Calculated properties

r2SCAN+rVV10 predicts that alpha-NbBiO4 has a mass density of 7.35 g/cm³, a decomposition energy (negative if stable) of -35 meV per atom and a cohesive energy per atom of 5.78 eV per atom. Measurements on NbBiO4 (phase not stated) find a density of 7.297 g/cm³ (from XRD lattice parameters). r2SCAN gives Th2Cu [I4/mcm] a magnetic moment per atom of 0.0 Bohr magnetons per atom. a fit to the RPA's screening (on r2SCAN's bands) gives Zn2CdMgTe4 [I-42m] a screening parameter μ of 1.14 Å⁻¹. r2SCAN gives Pb3Th5Ge [P6_3/mcm] a bulk modulus B of 79 GPa. r2SCAN predicts that Ru2ULa2 [P4/mbm] has a mass density of 10.29 g/cm³, a decomposition energy (negative if stable) of 144 meV per atom, a cohesive energy per atom of 5.42 eV per atom and a D(EF) of 0.89 per eV per atom. r2SCAN predicts that the (01-15) surface plane of Al3ZnZr2 [R-3m] has a surface energy γ of 1.9 J/m^2. rev-vdW-DF2 predicts that ordered Ga1.75Al0.25Se5 [Cm] has a formation energy of -0.4 eV per atom. r2SCAN+rVV10 predicts that Ti2Sr3O6 [I4/mmm] has a computed Eg of 0.0 eV. r2SCAN predicts that the (100) surface plane of ScDyTe [P4/nmm] has a surface energy γ of 0.9 J/m^2. r2SCAN+rVV10 predicts that AuSb7Te16F48 [P1] has a mass density of 5.20 g/cm³, a decomposition energy (negative if stable) of 134 meV per atom and a cohesive energy per atom of 3.38 eV per atom. a search for surface states (r2SCAN+rVV10) gives SnCdAg2Te4 [I-42m] (remark: a narrow gap among heavy atoms, without spin-orbit coupling) a semilocal-DFT surface bandgap of 0.15 eV. r2SCAN+rVV10 predicts that ZnBeGe2As4 [I-4] has a ⟨γ⟩_Wulff of 0.991 J/m^2, a fraction of the Wulff shape covered by the predominant {hkl} family of 31 %, an equilibrium morphology flatness of 1, an equilibrium crystal shape (ECS) elongation of 1.01, a particle sphericity from the Wulff construction of 0.96 and an E_f of a 5 nm nanoparticle of -0.059 eV per atom. r2SCAN predicts that Zr2HfYN4 [Cmmm] has a bulk modulus B of 242 GPa. r2SCAN+U gives FeCu7Sr16O28 [P1] a bulk modulus B of 105 GPa. r2SCAN+rVV10 predicts that the (011) surface plane of Rb3S2H [P2_1/c] has a surface energy γ of 0.2 J/m^2. r2SCAN+rVV10 gives the (120) surface plane of Nb4SiTe4 [Pbam] a surface energy γ of 0.2 J/m^2. r2SCAN+U gives Ni4CaO8 [R-3m] a computed bandgap of the Li-filled structure of 0.19 eV. r2SCAN+rVV10 gives neutral V_Te in ZnMgTeSe [I2_12_12_1] a total magnetic moment change ΔM upon vacancy formation of 0.00 Bohr magnetons. r2SCAN predicts that Ti5TaC5 [C2/m] has a rigidity modulus of 173 GPa and a Young's modulus of elasticity of 418 GPa. r2SCAN gives InAs2Se6 [C2/c] a formation energy of -0.2 eV per atom. py-sc-fermi, on r2SCAN's energies with HSE06's band edges predicts that Ag3PmTe3 [R-3] (remark: perhaps far too low) has a log10 of the free electron concentration in cm⁻³ at 300 K of 0.00. r2SCAN predicts that La4TaN5 [I4] has a mass density of 7.96 g/cm³, a decomposition energy (negative if stable) of 29 meV per atom, a cohesive energy per atom of 6.26 eV per atom and a D(EF) of 0.32 per eV per atom. r2SCAN gives PtRh2 [Pnma] a bulk modulus B of 281 GPa. When Rh0.66Pt0.33 (fcc solid solution, Fm-3m) is measured, the bulk modulus is 259 GPa (300 K, synchrotron XRD in diamond anvil cell). r2SCAN0 gives LaSr8Ba23O32 [P4/mmm] a magnetic moment per atom of 0.0 Bohr magnetons per atom.